{"compound": "SnSiGe2", "space_group": "P-4m2", "system": "-3% uniaxial strain along [100]", "method": "PET-MAD-S 1.6 (machine-learned potential)", "remark": "without LO-TO splitting", "highest zone-center phonon [cm-1]": 380}
{"compound": "h-boron nitride", "space_group": "P6₃/mmc, hexagonal", "system": "uniaxially strained by +1.6% along [11̄00]", "method": "GFN1-xTB (tight binding)", "lowest optical phonon at the zone centre (negative if imaginary) [cm⁻¹]": 18.93}
{"compound": "MnFe₂Co", "space_group": "P3m1, trigonal", "method": "PET-OMat-S (machine-learned potential)", "formation energy [eV/atom]": 0.04}
{"compound": "Ga₂AlP₂As", "space_group": "P3m1, trigonal", "system": "-3.6% biaxial strain parallel to (0001)", "method": "GGA-PBE", "lattice constant a [Å]": 3.805, "lattice constant c [Å]": 19.67, "density [g/cm³]": 4.083, "mean distance to the nearest neighbour [Å]": 2.361, "shortest distance from Al to its first shell of neighbours [Å]": 2.350, "longest distance from Al to its first shell of neighbours [Å]": 2.468}
{"compound": "HfZrSe4", "system": "sheet, +2.4% uniaxial strain in its plane, at right angles to a shortest lattice vector", "method": "HSEsol", "calculated band gap [eV]": 1.07}
{"compound": "SiGe", "space_group": "R3̄m, rhombohedral", "system": "uniaxially strained by +2% along [112̄0], zero transverse strain", "method": "PET-OMat-S (machine-learned potential)", "remark": "without LO-TO splitting", "highest zone-center phonon [cm-1]": 453, "experiment": "Si0.5Ge0.5 (diamond-type random alloy, Fd-3m): highest zone-centre phonon 490 cm⁻¹ (film, 300 K, Raman scattering)"}
{"compound": "HfSnSe4", "system": "sheet", "method": "GGA-PBEsol", "work function [eV]": 5.81}
{"compound": "NiAg2Cu4", "space_group": "I4mm", "system": "-1.5% biaxial strain in the (001) plane", "method": "GGA-PBEsol", "lattice constant a [Å]": 2.720, "lattice constant c [Å]": 23.96, "density [g/cm³]": 9.903, "mean distance to the nearest neighbour [Å]": 2.513, "shortest distance from Ni to its first shell of neighbours [Å]": 2.428, "longest distance from Ni to its first shell of neighbours [Å]": 2.430}
{"compound": "TiMoCN", "space_group": "P3m1, trigonal", "method": "r²SCAN", "density [g/cm³]": 6.843, "mean distance to the nearest neighbour [Å]": 2.143, "lattice constant a [Å]": 2.961, "lattice constant c [Å]": 5.427, "mean distance from the Ti site to its 6 nearest neighbours [Å]": 2.158}
{"compound": "WMoSe₂Te₂", "space_group": "Imm2, orthorhombic", "system": "uniaxially strained by +3% along [001]", "method": "rSCAN", "hole mass (harmonic mean over directions) [m_e]": 1.043}
{"compound": "Fe₄Co₃Pd", "space_group": "Im3̄m, cubic", "method": "DFT-LDA", "magnetic moment [μB/atom]": 2.04}
{"compound": "GeSiC₂", "space_group": "P6̄m2, hexagonal", "system": "uniaxially strained by +0.5% along [0001]", "method": "PBE+D3(BJ)", "calculated smallest direct gap [eV]": 1.544}